Relaxed structures from a DFT study of Pd on Si's site in ZrSiO4 (I41/amd)

They can include metastable forms and reference structures, such as a clean host or a free molecule. Learned potentials proposed many of the starting structures, and made any amorphous part.

A periodic cell (O64PdSi15Zr16), relaxed in r2SCAN with forces of up to 0.36 eV/Å left:
96
Lattice="6.6226 -6.6226 5.988 6.6226 6.6226 5.988 -6.6226 -6.6226 5.988" pbc="T T T"
O -1.209 -1.593 2.67
O 1.212 -1.594 2.672
Si 0 -1.635 3.756
Zr 3.337 1.643 3.786
O 3.308 -2.87 4.165
O 3.332 -0.438 4.181
O 0 -2.892 4.793
O -0.003 -0.486 4.9
Zr -0.001 -4.971 5.242
Si 3.316 -1.66 5.244
O -4.518 -4.961 5.625
O 4.51 -4.975 5.614
O -2.091 -4.964 5.696
O 2.088 -4.965 5.695
O 4.559 1.656 5.682
O 2.121 1.666 5.761
O 2.105 -1.679 6.324
O 4.541 -1.642 6.304
Si -3.34 -4.973 6.74
Si 3.339 -4.973 6.737
Zr -0.001 -1.678 6.734
Zr 6.622 -1.581 6.674
Zr 6.624 4.982 6.724
O 6.576 -3.672 6.797
Si 3.361 1.656 6.78
O 6.622 -6.148 6.896
O 0 -6.183 7.144
O -0.001 -3.754 7.15
O 6.623 0.467 7.175
O 6.623 2.9 7.186
O -3.355 -6.185 7.821
O 3.358 -6.182 7.822
O -3.395 -3.767 7.832
O 3.394 -3.765 7.827
O 3.366 0.428 7.837
O 3.371 2.88 7.842
Zr -3.317 -8.275 8.232
Zr 3.319 -8.273 8.237
Si 0.001 -4.971 8.222
Zr 3.317 -1.664 8.237
Pd 6.639 -4.804 8.253
Si 6.622 1.681 8.254
O -1.225 -8.208 8.622
O 1.228 -8.202 8.62
O -1.226 -1.7 8.646
O 1.226 -1.7 8.645
O 5.414 -1.707 8.64
O 7.828 -1.717 8.636
O -1.217 -4.964 9.294
O 1.221 -4.962 9.292
O 5.406 1.657 9.327
O 7.838 1.658 9.327
O 5.395 -5.111 9.63
O 7.865 -5.135 9.64
Si 0.003 -8.216 9.679
Si 0 -1.686 9.706
Si 6.623 -1.681 9.727
Zr 9.917 1.652 9.746
Zr 3.292 -4.977 9.77
Zr 3.325 1.654 9.752
O 3.317 -9.492 10.152
O 3.295 -7.057 10.171
O 3.308 -2.886 10.161
O 9.938 -2.888 10.163
O 9.92 -0.452 10.152
O 3.319 -0.449 10.155
O 0.009 -9.465 10.676
O 0.001 -0.45 10.737
O 0 -7.016 10.781
O 0 -2.884 10.8
O 6.627 -2.884 10.816
O 6.626 -0.442 10.779
Zr -0.003 -11.581 11.106
Si 3.307 -8.282 11.231
Zr 0.002 -4.937 11.229
Si 3.308 -1.665 11.23
Si 9.938 -1.665 11.229
Zr 6.626 -5.001 11.355
O 2.068 -4.965 11.667
O 4.507 -4.958 11.743
O 2.081 -8.272 12.292
O 4.516 -8.304 12.314
O 2.085 -1.663 12.297
O 4.526 -1.661 12.299
O 8.723 -1.66 12.301
O 11.16 -1.66 12.296
Zr 6.622 -1.646 12.701
Si 3.268 -4.967 12.764
O 6.624 -6.207 13.192
O 6.625 -3.726 13.186
O 3.256 -6.196 13.82
O 3.257 -3.744 13.828
Zr 3.306 -8.286 14.224
Si 6.624 -4.963 14.224
O 5.383 -4.971 15.258
O 7.863 -4.971 15.259

A periodic cell (O64PdSi15Zr16, atomic moments summing to 1.8 μB), relaxed in r2SCAN with forces of up to 0.28 eV/Å left:
96
Lattice="6.6226 -6.6226 5.988 6.6226 6.6226 5.988 -6.6226 -6.6226 5.988" pbc="T T T"
O -1.191 -1.583 2.636
O 1.233 -1.637 2.694
Si -0.002 -1.636 3.747
Zr 3.35 1.635 3.788
O 3.327 -2.888 4.19
O 3.36 -0.451 4.161
O -0.013 -2.879 4.798
O -0.088 -0.455 4.86
Zr 0 -4.968 5.24
Si 3.31 -1.656 5.243
O 4.509 -5.058 5.622
O -4.518 -4.875 5.633
O -2.09 -4.953 5.687
O 2.088 -4.982 5.69
O 4.555 1.647 5.684
O 2.114 1.669 5.743
O 2.077 -1.64 6.295
O 4.518 -1.605 6.322
Si -3.331 -4.966 6.739
Si 3.331 -4.969 6.739
Zr -0.017 -1.667 6.728
Zr 6.601 -1.618 6.698
Zr 6.643 4.938 6.705
Si 3.348 1.662 6.774
O 6.913 -6.237 6.886
O 6.285 -3.688 6.882
O 0 -6.184 7.151
O -0.001 -3.751 7.15
O 6.622 0.443 7.175
O 6.626 2.872 7.176
O -3.325 -6.2 7.792
O 3.389 -6.158 7.85
O 3.331 -3.734 7.791
O 3.339 0.444 7.844
O 3.368 2.892 7.828
O -3.388 -3.779 7.852
Zr -3.308 -8.284 8.232
Zr 3.331 -8.262 8.237
Si 0.003 -4.967 8.223
Pd 6.65 -4.939 8.236
Zr 3.307 -1.651 8.236
Si 6.622 1.658 8.251
O -1.211 -8.252 8.63
O 1.238 -8.221 8.644
O -1.239 -1.712 8.646
O 1.213 -1.686 8.63
O 7.811 -1.741 8.619
O 5.39 -1.669 8.681
O -1.212 -4.969 9.299
O 1.219 -4.964 9.296
O 5.404 1.656 9.321
O 7.839 1.656 9.323
O 7.904 -5.291 9.59
O 5.355 -4.671 9.588
Si 0.008 -8.242 9.698
Si -0.006 -1.691 9.697
Si 6.624 -1.675 9.734
Zr 9.921 1.639 9.743
Zr 3.321 1.672 9.749
Zr 3.285 -4.946 9.77
O 3.337 -9.471 10.137
O 3.267 -2.86 10.15
O 9.902 -0.466 10.136
O 3.321 -7.038 10.177
O 9.923 -2.896 10.176
O 3.293 -0.421 10.179
O 0.017 -9.476 10.73
O -0.011 -0.456 10.729
O -0.008 -7.035 10.788
O 0.008 -2.894 10.791
O 6.714 -2.86 10.842
O 6.641 -0.433 10.783
Zr -0.004 -11.592 11.131
Si 3.305 -8.272 11.23
Zr 0.003 -4.963 11.23
Si 3.312 -1.655 11.231
Si 9.94 -1.663 11.231
Zr 6.623 -4.971 11.331
O 2.073 -4.959 11.67
O 4.512 -4.979 11.732
O 2.071 -8.289 12.285
O 4.503 -8.308 12.324
O 2.105 -1.701 12.31
O 4.547 -1.672 12.282
O 8.743 -1.628 12.325
O 11.175 -1.645 12.283
Zr 6.639 -1.645 12.711
Si 3.277 -4.973 12.762
O 6.617 -6.201 13.179
O 6.632 -3.734 13.178
O 3.255 -6.206 13.814
O 3.283 -3.755 13.831
Zr 3.295 -8.294 14.224
Si 6.623 -4.967 14.225
O 5.389 -4.973 15.271
O 7.856 -4.959 15.272

A periodic cell (O64PdSi15Zr16, charge +2), relaxed in r2SCAN with forces of up to 0.42 eV/Å left:
96
Lattice="6.6226 -6.6226 5.988 6.6226 6.6226 5.988 -6.6226 -6.6226 5.988" pbc="T T T"
O -1.214 -1.598 2.656
O 1.202 -1.611 2.657
Si -0.006 -1.637 3.747
Zr 3.405 1.655 3.744
O 3.304 -2.866 4.159
O 3.313 -0.425 4.169
O -0.008 -2.873 4.797
O -0.005 -0.428 4.835
Zr -0.007 -4.967 5.232
Si 3.31 -1.652 5.237
O -4.539 -4.97 5.625
O -2.098 -4.968 5.676
O 2.091 -4.965 5.673
O 4.545 -4.962 5.654
O 2.091 1.657 5.691
O 4.542 1.656 5.664
O 2.094 -1.661 6.314
O 4.538 -1.651 6.303
Si -3.338 -4.967 6.722
Si 3.323 -4.967 6.727
Zr -0.005 -1.669 6.722
Zr 6.616 -1.543 6.721
Si 3.329 1.655 6.744
Zr 6.618 4.858 6.727
O 6.652 -6.23 6.914
O 6.697 -3.697 6.912
O -0.007 -6.186 7.141
O -0.007 -3.747 7.142
O 6.613 0.457 7.17
O 6.612 2.857 7.172
O -3.373 -6.174 7.815
O 3.345 -6.175 7.817
O -3.372 -3.758 7.812
O 3.353 -3.763 7.822
O 3.331 0.434 7.809
O 3.329 2.875 7.81
Zr -3.32 -8.279 8.227
Zr 3.305 -8.279 8.23
Si -0.015 -4.967 8.2
Pd 6.585 -4.959 8.226
Zr 3.305 -1.656 8.228
Si 6.616 1.657 8.26
O -1.229 -8.248 8.646
O 1.214 -8.249 8.645
O -1.227 -1.682 8.647
O 1.216 -1.684 8.648
O 5.412 -1.716 8.638
O 7.827 -1.696 8.646
O -1.216 -4.967 9.287
O 1.184 -4.967 9.291
O 5.395 1.655 9.316
O 7.837 1.655 9.317
O 7.867 -4.96 9.538
O 5.333 -5.005 9.55
Si -0.007 -8.247 9.71
Zr 3.181 -4.966 9.744
Si -0.006 -1.684 9.712
Si 6.617 -1.675 9.733
Zr 3.322 1.655 9.738
Zr 9.913 1.658 9.739
O 3.309 -9.489 10.146
O 3.312 -0.447 10.143
O 9.929 -0.441 10.15
O 3.292 -7.046 10.158
O 3.297 -2.888 10.157
O 9.937 -2.885 10.155
O -0.011 -9.485 10.76
O -0.007 -7.034 10.791
O -0.008 -2.896 10.793
O 6.61 -2.889 10.816
O -0.009 -0.446 10.764
O 6.614 -0.44 10.785
Zr 0 -11.588 11.077
Si 3.301 -8.274 11.223
Zr -0.014 -4.964 11.225
Si 3.301 -1.661 11.224
Si 9.933 -1.659 11.224
Zr 6.612 -4.969 11.375
O 2.055 -4.965 11.659
O 4.51 -4.966 11.689
O 2.074 -8.265 12.289
O 4.517 -8.281 12.3
O 2.072 -1.666 12.288
O 4.516 -1.651 12.301
O 8.715 -1.655 12.299
O 11.158 -1.663 12.293
Si 3.271 -4.966 12.738
Zr 6.614 -1.641 12.707
O 6.615 -6.198 13.172
O 6.613 -3.734 13.171
O 3.275 -6.187 13.802
O 3.275 -3.746 13.803
Zr 3.305 -8.277 14.217
Si 6.613 -4.966 14.216
O 5.385 -4.966 15.266
O 7.845 -4.966 15.261

A periodic cell (O64PdSi15Zr16, charge -4), relaxed in r2SCAN with forces of up to 0.16 eV/Å left:
96
Lattice="6.6226 -6.6226 5.988 6.6226 6.6226 5.988 -6.6226 -6.6226 5.988" pbc="T T T"
O -1.242 -1.673 2.655
O 1.211 -1.679 2.7
Si -0.039 -1.669 3.739
Zr 3.198 1.651 3.758
O 1.432 0.711 3.851
O 3.286 -2.889 4.176
O 3.565 -0.484 4.152
O 0.002 -2.926 4.785
O -0.297 -0.569 4.9
Zr -0.026 -4.988 5.24
Si 3.33 -1.651 5.223
O -4.513 -4.952 5.641
O 4.471 -4.927 5.631
O -2.11 -4.983 5.651
O 2.061 -4.975 5.683
O 4.55 1.682 5.711
O 2.097 1.918 5.771
O 2.067 -1.59 6.238
O 4.498 -1.676 6.34
Si 3.296 -4.951 6.745
Zr -0.035 -1.66 6.719
Zr 6.606 -1.69 6.674
Zr 6.613 5.085 6.696
Si -3.333 -4.954 6.758
Si 3.328 1.728 6.764
O 6.498 -6.255 6.949
O 6.628 -3.613 6.945
O -0.02 -6.192 7.151
O -0.026 -3.762 7.151
O 6.609 0.442 7.16
O 6.614 2.886 7.166
O -3.25 -6.215 7.773
O 3.315 -6.185 7.787
O -3.144 -3.706 7.769
O 3.281 -3.714 7.785
O 3.292 0.462 7.795
O 3.379 2.911 7.877
Zr -3.321 -8.256 8.245
Zr 3.319 -8.245 8.232
Si -0.018 -4.978 8.243
Zr 3.311 -1.646 8.219
Si 6.613 1.664 8.217
Pd 7.45 -4.685 8.462
O -1.214 -8.264 8.591
O 1.23 -8.241 8.636
O -1.221 -1.66 8.632
O 1.23 -1.711 8.608
O 5.377 -1.656 8.669
O 7.845 -1.594 8.664
O -1.225 -4.982 9.318
O 1.212 -4.968 9.288
O 5.395 1.64 9.303
O 7.827 1.645 9.306
O 5.294 -4.962 9.474
Si -0.012 -8.249 9.678
Si 0.014 -1.681 9.683
Si 6.614 -1.673 9.712
Zr 3.29 1.67 9.739
Zr 9.924 1.66 9.735
Zr 3.408 -4.953 9.777
O 9.935 -2.837 10.125
O 3.298 -0.425 10.144
O 3.315 -9.489 10.177
O 3.293 -7.066 10.158
O 3.277 -2.847 10.154
O 9.934 -0.416 10.172
O -0.049 -9.488 10.684
O 0.046 -0.432 10.676
O -0.006 -7.047 10.767
O -0.001 -2.879 10.766
O 6.605 -2.843 10.829
O 6.607 -0.437 10.783
Zr 6.628 -5.027 11.073
Si 3.301 -8.267 11.235
Zr -0.016 -4.952 11.218
Si 9.922 -1.651 11.219
Si 3.298 -1.638 11.222
Zr -0.033 -11.595 11.318
O 2.062 -4.959 11.684
O 4.515 -4.98 11.762
O 2.081 -8.262 12.29
O 4.488 -8.286 12.335
O 4.52 -1.66 12.279
O 11.133 -1.678 12.282
O 2.095 -1.628 12.301
O 8.707 -1.64 12.291
Zr 6.613 -1.689 12.701
Si 3.27 -4.963 12.758
O 6.665 -6.213 13.167
O 6.591 -3.721 13.187
O 3.258 -6.186 13.826
O 3.266 -3.734 13.822
Zr 3.292 -8.288 14.227
Si 6.619 -4.97 14.212
O 5.375 -4.996 15.265
O 7.853 -4.942 15.271

A periodic cell (O64PdSi15Zr16, charge -3, atomic moments summing to 0.9 μB), relaxed in r2SCAN with forces of up to 0.17 eV/Å left:
96
Lattice="6.6226 -6.6226 5.988 6.6226 6.6226 5.988 -6.6226 -6.6226 5.988" pbc="T T T"
O -1.23 -1.656 2.662
O 1.227 -1.649 2.717
Si -0.027 -1.666 3.745
O 1.398 0.911 3.769
Zr 3.244 1.63 3.809
O 3.296 -2.894 4.178
O 3.497 -0.479 4.158
O -0.001 -2.924 4.788
O -0.22 -0.553 4.909
Zr -0.011 -4.991 5.24
Si 3.316 -1.661 5.229
O 4.472 -4.976 5.618
O -4.515 -4.944 5.647
O -2.097 -4.972 5.674
O 2.067 -4.98 5.687
O 4.544 1.666 5.691
O 2.102 1.849 5.795
O 2.064 -1.616 6.257
O 4.492 -1.641 6.332
Zr 6.594 -1.653 6.646
Si -3.325 -4.975 6.747
Si 3.309 -4.963 6.743
Zr -0.029 -1.679 6.728
Zr 6.617 5.101 6.702
Si 3.345 1.707 6.781
O 6.455 -3.587 6.878
O 6.58 -6.231 6.964
O -0.006 -6.195 7.148
O -0.016 -3.768 7.153
O 6.608 0.455 7.158
O 6.623 2.896 7.172
O -3.296 -6.209 7.787
O 3.336 -6.185 7.801
O -3.304 -3.747 7.809
O 3.311 -3.725 7.783
O 3.313 0.454 7.817
O 3.397 2.903 7.873
Zr -3.321 -8.268 8.238
Zr 3.326 -8.251 8.232
Si 0.002 -4.984 8.242
Zr 3.312 -1.653 8.224
Si 6.613 1.674 8.223
Pd 7.335 -4.5 8.374
O -1.217 -8.246 8.589
O 1.234 -8.228 8.623
O -1.233 -1.69 8.635
O 1.222 -1.705 8.617
O 7.834 -1.634 8.647
O 5.374 -1.646 8.67
O -1.219 -4.984 9.304
O 1.23 -4.967 9.291
O 5.4 1.641 9.313
O 7.83 1.643 9.31
O 5.363 -4.956 9.495
Si -0.006 -8.237 9.667
Si 0.002 -1.686 9.688
Si 6.61 -1.679 9.71
Zr 9.926 1.649 9.739
Zr 3.295 1.665 9.744
Zr 3.441 -4.961 9.763
O 9.912 -2.862 10.138
O 3.311 -9.493 10.167
O 3.312 -7.067 10.163
O 3.29 -2.86 10.151
O 3.291 -0.428 10.156
O 9.921 -0.439 10.156
O -0.026 -9.48 10.661
O 0.014 -0.435 10.682
O -0.011 -7.034 10.759
O -0.001 -2.883 10.771
O 6.644 -2.868 10.813
O 6.615 -0.448 10.783
Si 3.3 -8.277 11.233
Zr 6.616 -5.036 11.165
Zr 0.007 -4.939 11.219
Si 3.3 -1.651 11.222
Si 9.924 -1.661 11.222
Zr -0.036 -11.594 11.288
O 2.073 -4.961 11.674
O 4.519 -4.993 11.762
O 2.077 -8.265 12.286
O 4.488 -8.319 12.334
O 2.098 -1.653 12.304
O 4.527 -1.665 12.275
O 11.141 -1.67 12.28
O 8.714 -1.648 12.297
Zr 6.621 -1.682 12.697
Si 3.27 -4.969 12.758
O 6.643 -6.212 13.17
O 6.594 -3.732 13.177
O 3.255 -6.196 13.822
O 3.271 -3.744 13.823
Zr 3.289 -8.284 14.225
Si 6.619 -4.97 14.22
O 5.374 -4.993 15.265
O 7.856 -4.95 15.269

A periodic cell (O64PdSi15Zr16, charge -1, atomic moments summing to 0.9 μB), relaxed in r2SCAN with forces of up to 0.50 eV/Å left:
96
Lattice="6.6226 -6.6226 5.988 6.6226 6.6226 5.988 -6.6226 -6.6226 5.988" pbc="T T T"
O -1.235 -1.614 2.696
O 1.202 -1.613 2.654
Si 0.002 -1.642 3.746
Zr 3.216 1.662 3.747
O 3.309 -2.86 4.158
O 3.291 -0.431 4.179
O -0.001 -2.896 4.788
O 0.093 -0.498 4.89
Zr -0.003 -4.97 5.233
Si 3.318 -1.655 5.24
O -4.476 -5.071 5.58
O -2.078 -4.972 5.683
O 2.091 -4.948 5.687
O 4.529 -4.923 5.656
O 2.085 1.641 5.727
O 4.521 1.664 5.665
O 2.12 -1.71 6.336
O 4.547 -1.651 6.296
Zr 6.656 -1.619 6.644
Si -3.332 -4.977 6.724
Si 3.327 -4.983 6.744
Zr 0.011 -1.669 6.73
Zr 6.61 5.054 6.725
O 7.006 -3.615 6.795
Si 3.323 1.648 6.753
O 6.54 -6.158 6.964
O -0.009 -6.184 7.14
O -0.01 -3.752 7.146
O 6.603 0.464 7.166
O 6.605 2.909 7.176
O -3.36 -6.176 7.817
O 3.293 -6.209 7.798
O 3.427 -3.788 7.848
O -3.361 -3.739 7.773
O 3.35 0.415 7.812
O 3.326 2.867 7.824
Zr -3.338 -8.261 8.226
Zr 3.304 -8.283 8.232
Si -0.036 -4.969 8.224
Pd 6.259 -4.61 8.231
Zr 3.323 -1.675 8.228
Si 6.618 1.685 8.235
O -1.246 -8.196 8.613
O 1.206 -8.236 8.605
O 5.438 -1.785 8.611
O -1.219 -1.678 8.634
O 1.233 -1.7 8.646
O 7.858 -1.644 8.66
O -1.262 -4.956 9.282
O 1.186 -4.956 9.292
O 5.4 1.66 9.312
O 7.834 1.657 9.317
O 7.808 -4.894 9.494
Si -0.018 -8.216 9.667
O 5.261 -5.355 9.662
Si 0.001 -1.674 9.704
Si 6.633 -1.679 9.716
Zr 3.319 1.637 9.729
Zr 9.93 1.666 9.749
Zr 3.267 -5.006 9.814
O 3.231 -7.09 10.146
O 9.945 -2.867 10.14
O 3.362 -0.473 10.122
O 3.301 -9.518 10.167
O 3.299 -2.897 10.162
O 9.947 -0.428 10.173
O -0.04 -9.459 10.671
O 0.007 -0.437 10.732
O 0.001 -7.015 10.764
O -0.015 -2.871 10.794
O 6.573 -2.881 10.803
O 6.595 -0.441 10.77
Zr 0.04 -11.571 11.178
Si 3.314 -8.288 11.223
Zr -0.044 -4.928 11.222
Si 3.304 -1.669 11.22
Si 9.933 -1.662 11.223
Zr 6.596 -5.014 11.266
O 2.042 -4.976 11.683
O 4.486 -4.935 11.776
O 4.544 -8.277 12.279
O 2.116 -8.204 12.3
O 4.51 -1.66 12.3
O 8.7 -1.675 12.274
O 11.139 -1.674 12.306
O 2.078 -1.64 12.278
Zr 6.605 -1.659 12.694
Si 3.243 -4.957 12.779
O 6.619 -6.203 13.177
O 6.609 -3.731 13.165
O 3.263 -6.18 13.841
O 3.223 -3.729 13.834
Zr 3.309 -8.276 14.214
Si 6.61 -4.961 14.218
O 5.38 -4.959 15.27
O 7.853 -4.97 15.258

A periodic cell (O64PdSi15Zr16, charge +1, atomic moments summing to 0.9 μB), relaxed in r2SCAN with forces of up to 0.32 eV/Å left:
96
Lattice="6.6226 -6.6226 5.988 6.6226 6.6226 5.988 -6.6226 -6.6226 5.988" pbc="T T T"
O -1.208 -1.604 2.66
O 1.209 -1.601 2.661
Si 0 -1.637 3.75
Zr 3.396 1.65 3.77
O 3.306 -2.869 4.162
O 3.326 -0.432 4.176
O 0.001 -2.882 4.795
O -0.002 -0.453 4.862
Zr 0 -4.971 5.241
Si 3.316 -1.657 5.241
O -4.532 -4.967 5.638
O 4.527 -4.971 5.628
O -2.093 -4.967 5.684
O 2.092 -4.968 5.683
O 2.113 1.658 5.725
O 4.558 1.654 5.679
O 2.102 -1.67 6.319
O 4.543 -1.648 6.305
Si -3.333 -4.972 6.733
Si 3.334 -4.972 6.73
Zr -0.001 -1.674 6.729
Zr 6.623 -1.566 6.704
Zr 6.624 4.901 6.721
Si 3.347 1.653 6.766
O 6.616 -6.202 6.9
O 6.598 -3.696 6.877
O 0.001 -6.188 7.146
O 0.001 -3.753 7.146
O 6.624 0.457 7.172
O 6.624 2.87 7.177
O -3.353 -6.181 7.821
O 3.357 -6.18 7.82
O -3.376 -3.767 7.828
O 3.375 -3.767 7.824
O 3.351 0.428 7.827
O 3.353 2.876 7.829
Zr -3.313 -8.281 8.229
Zr 3.314 -8.279 8.235
Si 0.002 -4.971 8.21
Pd 6.635 -4.922 8.236
Zr 3.313 -1.662 8.234
Si 6.623 1.662 8.258
O -1.223 -8.239 8.639
O 1.224 -8.237 8.638
O -1.224 -1.696 8.647
O 1.224 -1.695 8.646
O 5.415 -1.703 8.643
O 7.829 -1.71 8.64
O -1.206 -4.967 9.292
O 1.212 -4.966 9.291
O 5.405 1.651 9.322
O 7.839 1.652 9.323
O 5.375 -5.032 9.577
O 7.882 -5.05 9.583
Si 0.001 -8.241 9.701
Si 0 -1.687 9.708
Si 6.623 -1.681 9.733
Zr 3.325 1.653 9.745
Zr 9.918 1.652 9.74
Zr 3.236 -4.972 9.756
O 3.317 -9.492 10.15
O 3.299 -7.053 10.164
O 3.305 -2.888 10.159
O 9.94 -2.89 10.161
O 3.317 -0.448 10.154
O 9.926 -0.449 10.151
O 0.002 -9.478 10.736
O 0 -7.03 10.788
O 0 -2.896 10.795
O 6.627 -2.892 10.815
O 0 -0.454 10.754
O 6.625 -0.446 10.786
Zr 0 -11.588 11.088
Si 3.307 -8.279 11.229
Zr 0.002 -4.961 11.223
Si 3.308 -1.665 11.229
Si 9.937 -1.665 11.228
Zr 6.623 -4.983 11.37
O 2.068 -4.968 11.665
O 4.514 -4.965 11.708
O 2.08 -8.273 12.293
O 4.52 -8.294 12.308
O 2.082 -1.668 12.294
O 4.527 -1.66 12.3
O 8.722 -1.659 12.303
O 11.163 -1.668 12.294
Zr 6.622 -1.645 12.71
Si 3.28 -4.97 12.75
O 6.624 -6.203 13.183
O 6.625 -3.736 13.179
O 3.272 -6.195 13.811
O 3.272 -3.748 13.815
Zr 3.311 -8.283 14.221
Si 6.623 -4.968 14.223
O 5.389 -4.969 15.265
O 7.857 -4.969 15.265

A periodic cell (O64PdSi15Zr16, charge +1, atomic moments summing to 2.7 μB), relaxed in r2SCAN with forces of up to 0.11 eV/Å left:
96
Lattice="6.6226 -6.6226 5.988 6.6226 6.6226 5.988 -6.6226 -6.6226 5.988" pbc="T T T"
O -1.191 -1.582 2.632
O 1.229 -1.637 2.688
Si -0.004 -1.638 3.746
Zr 3.38 1.636 3.77
O 3.328 -2.892 4.184
O 3.35 -0.446 4.165
O -0.012 -2.877 4.796
O -0.094 -0.444 4.85
Zr 0.001 -4.97 5.241
Si 3.31 -1.661 5.24
O 4.527 -5.066 5.631
O -4.528 -4.876 5.633
O -2.093 -4.956 5.683
O 2.093 -4.983 5.684
O 4.553 1.647 5.677
O 2.111 1.669 5.715
O 2.079 -1.643 6.296
O 4.524 -1.622 6.316
Si -3.331 -4.967 6.735
Si 3.333 -4.975 6.734
Zr -0.016 -1.677 6.726
Zr 6.606 -1.592 6.71
Zr 6.638 4.902 6.712
Si 3.34 1.659 6.763
O 6.979 -6.224 6.922
O 6.249 -3.709 6.922
O 0.002 -6.187 7.149
O -0.001 -3.753 7.149
O 6.62 0.444 7.171
O 6.628 2.865 7.172
O -3.327 -6.2 7.792
O 3.388 -6.162 7.848
O -3.392 -3.781 7.85
O 3.333 -3.742 7.793
O 3.332 0.439 7.83
O 3.357 2.886 7.821
Zr -3.303 -8.29 8.234
Zr 3.325 -8.268 8.234
Si 0.002 -4.97 8.215
Pd 6.637 -4.956 8.235
Zr 3.304 -1.652 8.234
Si 6.623 1.654 8.252
O -1.212 -8.26 8.637
O 1.234 -8.235 8.647
O -1.234 -1.704 8.648
O 1.213 -1.681 8.637
O 7.813 -1.739 8.618
O 5.394 -1.675 8.675
O -1.208 -4.973 9.297
O 1.212 -4.966 9.296
O 5.405 1.654 9.319
O 7.84 1.651 9.319
O 7.885 -5.344 9.545
O 5.369 -4.613 9.547
Si 0.007 -8.253 9.705
Si -0.006 -1.687 9.705
Si 6.627 -1.679 9.733
Zr 9.916 1.635 9.743
Zr 3.329 1.669 9.743
Zr 3.25 -4.955 9.756
O 3.335 -9.475 10.134
O 9.908 -0.467 10.134
O 3.323 -7.039 10.174
O 3.276 -2.871 10.151
O 9.925 -2.902 10.173
O 3.295 -0.425 10.172
O 0.016 -9.483 10.752
O -0.006 -7.041 10.791
O 0.006 -2.898 10.793
O 6.718 -2.875 10.835
O -0.015 -0.457 10.752
O 6.637 -0.441 10.785
Zr -0.001 -11.594 11.115
Si 3.305 -8.275 11.228
Zr 0.002 -4.968 11.228
Si 3.314 -1.657 11.228
Si 9.941 -1.666 11.228
Zr 6.623 -4.971 11.341
O 2.073 -4.964 11.663
O 4.514 -4.984 11.705
O 2.069 -8.292 12.283
O 4.504 -8.308 12.322
O 2.1 -1.695 12.304
O 4.545 -1.677 12.284
O 8.741 -1.636 12.322
O 11.177 -1.649 12.283
Zr 6.64 -1.641 12.713
Si 3.284 -4.977 12.751
O 6.618 -6.198 13.171
O 6.629 -3.742 13.17
O 3.266 -6.205 13.808
O 3.288 -3.758 13.82
Zr 3.298 -8.296 14.222
Si 6.623 -4.97 14.222
O 5.395 -4.975 15.273
O 7.85 -4.965 15.275

A periodic cell (O64PdSi15Zr16, charge -2), relaxed in r2SCAN with forces of up to 0.13 eV/Å left:
96
Lattice="6.6226 -6.6226 5.988 6.6226 6.6226 5.988 -6.6226 -6.6226 5.988" pbc="T T T"
O 1.185 -1.57 2.619
O -1.249 -1.641 2.711
Si 0.006 -1.629 3.736
Zr 3.25 1.699 3.79
O 3.27 -2.831 4.133
O 3.297 -0.41 4.186
O 0.02 -2.885 4.778
O 0.159 -0.484 4.874
Zr 0.004 -4.965 5.237
Si 3.327 -1.643 5.234
O -4.477 -5.13 5.596
O 4.486 -4.807 5.6
O -2.077 -4.979 5.692
O 2.083 -4.952 5.692
O 4.551 1.671 5.68
O 2.116 1.594 5.786
O 2.14 -1.696 6.337
O 4.558 -1.675 6.285
Si -3.333 -4.968 6.734
Si 3.339 -4.963 6.735
Zr 0.037 -1.665 6.715
Zr 6.668 -1.715 6.68
Zr 6.583 5.035 6.681
O 6.178 -6.244 6.814
O 7.088 -3.684 6.81
Si 3.363 1.635 6.782
O 0.001 -6.18 7.145
O 0.006 -3.751 7.146
O 6.632 0.431 7.167
O 6.62 2.885 7.168
O 3.329 -6.218 7.761
O -3.325 -3.713 7.758
O 3.401 0.405 7.836
O 3.342 2.859 7.849
O -3.389 -6.147 7.851
O 3.394 -3.783 7.851
Zr 3.304 -8.287 8.228
Zr -3.345 -8.238 8.233
Si 0.003 -4.966 8.232
Pd 6.607 -4.943 8.229
Zr 3.353 -1.692 8.229
Si 6.626 1.658 8.226
O 1.205 -8.25 8.611
O -1.249 -8.193 8.622
O -1.197 -1.681 8.611
O 1.256 -1.737 8.623
O 5.445 -1.737 8.607
O 7.879 -1.668 8.699
O -1.224 -4.957 9.29
O 1.229 -4.974 9.292
O 5.414 1.657 9.315
O 7.84 1.657 9.313
O 5.344 -5.42 9.648
O 7.906 -4.518 9.645
Si -0.019 -8.228 9.677
Si 0.026 -1.703 9.678
Si 6.624 -1.679 9.724
Zr 3.325 1.625 9.743
Zr 9.929 1.689 9.748
Zr 3.375 -5.008 9.777
O 3.229 -7.096 10.131
O 10.025 -2.837 10.131
O 3.362 -0.479 10.121
O 3.285 -9.527 10.191
O 3.333 -2.898 10.174
O 9.966 -0.405 10.189
O -0.058 -9.473 10.676
O 0.067 -0.456 10.676
O 0.015 -7.04 10.779
O -0.008 -2.892 10.779
O 6.611 -0.424 10.767
O 6.469 -2.825 10.862
Zr 0.004 -11.588 11.197
Si 3.318 -8.279 11.224
Zr 0.001 -4.965 11.223
Si 3.304 -1.666 11.223
Si 9.936 -1.652 11.223
Zr 6.627 -4.966 11.251
O 2.078 -4.979 11.668
O 4.512 -4.904 11.771
O 4.565 -8.25 12.258
O 2.133 -8.185 12.316
O 8.689 -1.683 12.257
O 11.12 -1.741 12.315
O 2.073 -1.635 12.275
O 4.491 -1.611 12.326
Zr 6.596 -1.645 12.704
Si 3.266 -4.944 12.769
O 6.63 -6.204 13.175
O 6.62 -3.727 13.174
O 3.29 -6.166 13.837
O 3.231 -3.714 13.825
Zr 3.326 -8.267 14.219
Si 6.627 -4.965 14.218
O 5.388 -4.96 15.262
O 7.866 -4.97 15.261
